With HSE06 hybrid DFT, we obtain for Ag3Hg [#221] a volume of 19 Å^3/atom.
Calculations on Ti8C2N3 [C2/m] (at 6 GPa) with GGA-PBEsol yield a volume of 11 Å^3/atom.
With GFN1-xTB (tight binding), we obtain for 4H-germanium [#194] (uniaxially strained by +3% along [0001]) a volume of 25 Å^3/atom. In the lab, unstrained Ge (Fd-3m) shows a volume of 22.64 Å³/atom (298 K, diffraction).
Calculations on Zr6O3N [R-3] with GGA-PBEsol yield a volume of 14 Å^3/atom.
Calculations on Nb4GaC2P [#187] (external pressure of 3 GPa) with PET-OMat-S (machine-learned potential) yield a volume of 14 Å^3/atom.
Calculations on Ca3HfRh8 [#156] with MACE-MPA-0 (machine-learned potential) yield a volume of 18 Å^3/atom.
With r2SCAN meta-GGA, we obtain for 8H-zinc sulfide (-1.2% (11-20) biaxial strain) a volume of 19 Å^3/atom. Measurements on unstrained ZnS (8-layer polytype, P63mc) find a volume of 19.71 Å³/atom (diffraction).
Calculations on TaNb3Mo3Al [#146] with GGA-PBEsol yield a volume of 16 Å^3/atom.
With MACE-MPA-0 (machine-learned potential), we obtain for Mg7S2Te5 [#160] a volume of 31 Å^3/atom.
Calculations on AgIr2Cu21 [#10] with GGA-PBEsol yield a volume of 12 Å^3/atom.
Calculations on TiMnFePt [#47] (uniaxially strained by +2.4% along [001]) with r2SCAN meta-GGA (remark: doubtful) yield a volume of 14 Å^3/atom.
With GGA-PBEsol, we obtain for Al5P2AsSb2 [#44] a volume of 24 Å^3/atom.